revPBE gives ordered AlAs0.5Sb0.5 [P-4m2] (biaxial ε_∥ = +2%, (001) plane) a computed band-gap energy of 0.72 eV. PBEsol gives SrAlGeH [P3m1] (biaxial ε_∥ = +1%, (0001) plane) a computed band-gap energy of 0.44 eV. PBE predicts that Zr2As2S [P-3m1] has a computed band-gap energy of 0.23 eV. r2SCAN gives NbTa2C3 [I4/mmm] a computed band-gap energy of 0.00 eV. HSEsol gives TiSiC2 [P-4m2] (remark: doubtful: the step to a band edge, which was taken from another method's bands, may not hold here) a computed band-gap energy of 1.51 eV. When Si (diamond structure, Fd-3m) at ambient pressure is measured, the band gap is 1.12 eV. PBE0@PBE predicts that c-Si (under 4 GPa pressure) has a computed band-gap energy of 1.66 eV. In the lab, Cs2PtCl6 (Fm-3m) shows an optical gap of 2.16 eV (powder). PBEsol gives vacancy-ordered double perovskite Cs2PtCl6 [Fm-3m] a computed band-gap energy of 1.96 eV. As measured, BN (hexagonal, P63/mmc) has a band gap of 5.95 eV (single crystal, direct, estimated from experiment). HSE06@PBE gives wurtzite BN a computed band-gap energy of 6.57 eV.